First-principles data

cubic SnInNb6 (Pm-3), uniaxially strained by -2% along [001] by GGA-PBEsol -> electronic density of states near the Fermi level (within about 0.2 eV) 1.424 states/eV per atom, uniaxial stress (tension positive) -3.964 GPa
Ba3SSe2 (P-3m1) by LDA (remark: without LO-TO splitting) -> maximum zone-center phonon frequency (no LO-TO splitting) 209 cm⁻¹
tetragonal ZrGeSb (P4/nmm) by GGA-PBEsol -> electronic density of states near the Fermi level (within about 0.4 eV) 0.343 states/eV per atom, maximum zone-centre phonon frequency ω_max of the modelled cell 219.9 cm⁻¹
monoclinic Fe10SiGe (C2/m) by GGA-PBEsol -> electronic density of states near the Fermi level (within about 0.4 eV) 0.863 states/eV per atom, spin polarisation near the Fermi level -1.85 %, G_VRH 91.00 GPa, E_VRH 240.4 GPa, maximum zone-centre phonon frequency ω_max of the modelled cell 348.2 cm⁻¹, maximum local spin moment 2.414 Bohr magnetons
hexagonal HgCuAs (P6_3mc) by r²SCAN -> electronic density of states near the Fermi level (within about 0.2 eV) 0.335 states/eV per atom
rhombohedral CuAuF6 (R-3), +4.5% [0001]/[11-20] shear strain by r²SCAN -> average nearest-neighbour interatomic distance 1.948 Å, shortest Cu–neighbor distance in the first coordination shell 1.930 Å, largest Cu–ligand distance in the first coordination shell 1.958 Å
CsCd2BO3BrCl (R3) by GGA-PBEsol -> softest optical mode frequency at q = 0 (negative if unstable) 23.89 cm⁻¹, ⟨ε∞⟩ 2.668, long-wavelength index of refraction (isotropic average) 1.633, ne − no 0.009
rhombohedral TiBi2PbO6 (R3) by r2SCAN+rVV10 -> average volume per atom 15 Å³/atom
LiSrAs (P4/nmm) by PET-MAD-S 1.6 (machine-learned potential) -> average volume per atom 23 Å³/atom; vs expt.: LiSrAs (Pnma): volume = 23.13 Å³/atom (295 K, diffraction)
tetragonal Al3Rh2Ta (P4/mmm) by GGA-PBEsol -> electronic density of states near the Fermi level (within about 0.4 eV) 0.354 states/eV per atom, maximum zone-centre phonon frequency ω_max of the modelled cell 398.7 cm⁻¹
LiInS2 (P3m1) by GGA-PBEsol -> incompressibility 51 GPa
orthorhombic InCdNO (Pmc2_1), in the unit cell of ZnInNO by TASK (remark: doubtful: the gap is so narrow that the bands may be crossed or inverted) -> calculated Eg (direct) 0.093 eV
C54 TiSi2, uniaxially strained by -1.2% along [001] by r²SCAN -> average volume per atom 14 Å³/atom; vs expt.: unstrained TiSi2 (Fddd): volume = 14.14 Å³/atom (diffraction)
tetragonal GaZn2Pd4Mg (P4/mmm) by MACE-MPA-0 (machine-learned potential) -> average volume per atom 15 Å³/atom
hcp Cd (P6_3/mmc) by HSE (remark: doubtful: the k-mesh, or the interpolation on it, may be too coarse) -> electronic density of states near the Fermi level (within about 0.4 eV) 0.254 states/eV per atom
monoclinic Ga2CuAuTe2Se2 (C2) by HISS -> electron effective mass 0.09 m0